Task: estimate the SevenNet-0 (machine-learned potential) result for B3Al5N8 [Pm].
Answer: bulk elastic modulus 239 GPa

Q: What does PBE give for LaZnSbO [P4/nmm]?
A: The bulk elastic modulus is 59 GPa.

Q: What does PBEsol give for TaTiC2 [P4/mmm]?
A: The bulk elastic modulus is 309 GPa.

Q: What does PBE give for hcp palladium?
A: The bulk elastic modulus is 170 GPa.
When Pd (fcc, Fm-3m) is measured, the bulk modulus is 193 GPa (298 K, from elastic constants).

Q: What does PBEsol give for GaAlAs2 [Pmc21]?
A: The bulk elastic modulus is 71 GPa.

Q: What does MACE-MPA-0+D3(BJ) (machine-learned potential) give for rutile TiO2 [P42/mnm]?
A: The bulk elastic modulus is 208 GPa.
Measurements on TiO2 (P42/mnm) find a bulk modulus of 222 GPa (rutile, K' fixed at 4, high-pressure X-ray diffraction).

Task: estimate the MACE-MPA-0 (machine-learned potential) result for cubic Ta7W [Im-3m].
Answer: bulk elastic modulus 223 GPa

Task: estimate the PET-MAD-S 1.6 (machine-learned potential) result for RbYS2 [R-3m].
Answer: bulk elastic modulus 43 GPa

Q: What does PET-OMAD-S (machine-learned potential) give for monoclinic Li3In2CoO6 [C2/m]?
A: The bulk elastic modulus is 107 GPa.

Task: estimate the LDA result for rhombohedral Ge4TeSe3 [R3m].
Answer: bulk elastic modulus 50 GPa
When Ge4TeSe3 (alloy, P63mc) is measured, the bulk modulus is 20 GPa (synchrotron powder XRD in a diamond anvil cell).

Q: What does PET-OMAD-S (machine-learned potential) give for cubic rubidium hydride (RbH) [Fm-3m] (on the lattice of CsH)?
A: The bulk elastic modulus is 6 GPa.
In experiments on RbH (Fm-3m), the bulk modulus is 10 GPa (powder, high-pressure X-ray diffraction).

Q: What does rigid-ion Morse (force field) give for Mg2Zn3O5 [R3m]?
A: The bulk elastic modulus is 138 GPa.

Q: What does PBE give for tetragonal Cu2ZnZrS4 [I-4]?
A: The bulk elastic modulus is 72 GPa.

Task: estimate the MACE-MPA-0 (machine-learned potential) result for orthorhombic HfNb3O8 [Immm].
Answer: bulk elastic modulus 224 GPa

Q: What does PET-OMat-S (machine-learned potential) give for rhombohedral RuCo2PdSi8 [R3m]?
A: The bulk elastic modulus is 141 GPa.

Task: estimate the PET-OMAD-S+D3(BJ) (machine-learned potential) result for monoclinic Hg3S2Se [C2].
Answer: bulk elastic modulus 40 GPa

Q: What does PET-OMat-S (machine-learned potential) give for trigonal CoRu2Ni [P3m1]?
A: The bulk elastic modulus is 229 GPa.

Q: What does LDA give for ScAlAs2 [P4/mmm]?
A: The bulk elastic modulus is 91 GPa.

Task: estimate the PBE result for cubic BaPbTi2O6 [Fm-3m].
Answer: bulk elastic modulus 167 GPa

Q: What does LDA give for hexagonal octalithium stannate (Li8SnO6) [P6_3cm]?
A: The bulk elastic modulus is 82 GPa.

Q: What does MACE-MPA-0 (machine-learned potential) give for tetragonal Ga2AlC2 [I4/mmm] (remark: doubtful: it relaxed to a cell whose proportions differ from the given one's by over 8%)?
A: The bulk elastic modulus is 113 GPa.

Task: estimate the LDA result for CuPt-ordered In2PAs [R3m].
Answer: bulk elastic modulus 64 GPa

Q: What does PBE give for trigonal Sc2GaN3 [P-3m1] (on the lattice of Sc2AlN3)?
A: The bulk elastic modulus is 236 GPa.

Task: estimate the PBE+D3(BJ) result for rhombohedral BiSbSe3 [R3m].
Answer: bulk elastic modulus 41 GPa